Sn8Ge7Si in P1, triclinic, Al-for-Ge substitution (site 6 of 7), 1/14 substitution | r²SCAN+SOC (remark: doubtful: it includes the strain energy of another functional's geometry) | substitution energy -0.3 eV
TaNb2Ru5 in Pbam, orthorhombic, W-for-Ta substitution, 1/4 substitution | MACE-MPA-0 (machine-learned potential) | substitution energy 1.0 eV
SrPtGa in P-6m2, hexagonal, Hg-for-Ga substitution, 1/8 substitution | DFT-LDA | density of states within about 0.4 eV of the Fermi level 0.579 states/eV per atom
In3TeSeS2 in P-1, triclinic | DFT-LDA (remark: doubtful: it includes the strain energy of another functional's geometry) | energy of mixing from In3Se2S2 and In3Te2S2 in the C2/m structure -0.092 meV/atom
Co2WSi2 in I4/mmm, tetragonal | r2SCAN meta-GGA | density of states within about 0.4 eV of the Fermi level 0.648 states/eV per atom
CaZnPH in R-3m, (11-20) surface, 6.0 Å film | DFT (PBEsol) | electron affinity 3.2 eV
Cs2TlTiCl6 in R-3, rhombohedral | r2SCAN meta-GGA (remark: doubtful) | lattice constant a 7.850 Å | lattice constant c 18.30 Å
AgInGa2 in P4/mmm, neutral Ag-on-In antisite, 32-atom cell, from the pure elements | HSE06 hybrid DFT (remark: doubtful: it includes the strain energy of another functional's geometry) | formation energy 0.0 eV
Ba2Mn2AlIn5 in I4/mmm, tetragonal | HSE06 hybrid DFT (remark: not the ground state) | density of states within about 0.4 eV of the Fermi level 0.469 states/eV per atom | spin polarisation near the Fermi level -2.81 % | largest spin moment on one atom 3.195 μB
Hf2Pt9Bi in P4/mmm, tetragonal, neutral antisite Hf on the Pt sublattice (site 3 of 4), 24-atom cell, μ_i = μ_i(pure element) | r2SCAN meta-GGA | formation energy 0.7 eV
TiNbZnSn in Pmmm, orthorhombic, Pb-for-Sn substitution, 1/8 substitution | HSE06 hybrid DFT (remark: doubtful: it includes the strain energy of another functional's geometry) | substitution energy 0.9 eV
Mn3Ge in P63/mmc, hexagonal, (10-11) slab, slab thickness = 15.0 Å | DFT (PBEsol) (remark: doubtful) | mean distance to the nearest neighbour 2.449 Å | distance between the film's outermost nuclei 14.20 Å | shortest distance between two atoms 2.360 Å
K2PbSeTe in P21/m, monoclinic | HSE06 hybrid DFT | mean distance from Pb to its nearest neighbour 2.680 Å
Sr5CaO6 in C2/m, monoclinic, (010) slab, slab thickness = 5.4 Å | r²SCAN+D3(BJ) | ionization energy 2.8 eV
Cs2Li3Br5 in C2/m, (010) surface, 4.3 Å film | HSE06 hybrid DFT | calculated band gap 5.7 eV
distrontium cuprate (Sr2CuO3) in Immm, orthorhombic | HSE12 (remark: doubtful: the cells may be in different spin or electronic states, so their differences needn't come from the stated change) | calculated band gap 0.0 eV; vs experiment: band gap 1.5 eV (single-chain cuprate)
K2Te5 in C2/m, monoclinic | HSE06 hybrid DFT | calculated widest gap near the Fermi level 0.810 eV | calculated gap between filled and empty levels 0.810 eV
Mn3CoSi in P213 | r2SCAN meta-GGA (remark: doubtful) | volume 13 Å³/atom
CaPtZn3 in Cmcm, (110) surface, 15.4 Å film | SOGGA | work function 3.9 eV
BaNiGa2 in R-3m, rhombohedral | r2SCAN meta-GGA | formation energy -0.4 eV/atom
NiAuIn2 in P-3m1, trigonal, (10-10) slab, slab thickness = 10.8 Å | r2SCAN meta-GGA | density of states within about 0.2 eV of the Fermi level 0.460 states/eV per atom
Mg2Ga10B3N3P12 in Cm, monoclinic, dopants on mutually distant sites | TM (remark: doubtful) | net spin moment of the cell 0.474 μB | largest spin moment on one atom 0.040 μB
Ta2Si in I4/mcm, Li substituting for Ta, 1 in 16 | r2SCAN meta-GGA | density of states within about 0.4 eV of the Fermi level 0.511 states/eV per atom
AgIn5S4Se4 in P-42m, tetragonal | DFT-LDA | calculated gap between filled and empty levels 0.192 eV
beta-germanium nitride in P63/m, hexagonal, Mn-for-Ge substitution, 1/18 substitution | r²SCAN+rVV10 | calculated gap between filled and empty levels 0.369 eV
Sr2HfTiO6 in I4/m, tetragonal | HSE06 hybrid DFT | formation energy -3.4 eV/atom
Sr2BeP2 in Cmc21, orthorhombic, neutral Li interstitial defect, 30-atom cell, μ_i = μ_i(pure element) | r2SCAN meta-GGA | formation energy 0.2 eV
ZrCuGa in Pnma, orthorhombic, (100) slab, slab thickness = 12.9 Å | r2SCAN meta-GGA | surface energy 2.1 J/m2
ZrCo2P2 in P-3m1, trigonal, (11-20) slab, slab thickness = 5.4 Å | r2SCAN meta-GGA | density of states within about 0.2 eV of the Fermi level 0.852 states/eV per atom
Sc4P3Te in P63/mmc, neutral Sc vacancy (3-fold site), 48-atom cell | r2SCAN meta-GGA | mean outward shift of the defect site's first shell of neighbours 0.036 Å | largest shift of a host atom 0.103 Å
LaPdGa in P-6m2, hexagonal | r2SCAN meta-GGA | density of states within about 0.4 eV of the Fermi level 0.721 states/eV per atom
Hf2Ni3Cu4 in C2/m, monoclinic, (001) slab, slab thickness = 18.1 Å | HSE06 hybrid DFT (remark: doubtful: it includes the strain energy of another functional's geometry) | surface energy 1.6 J/m2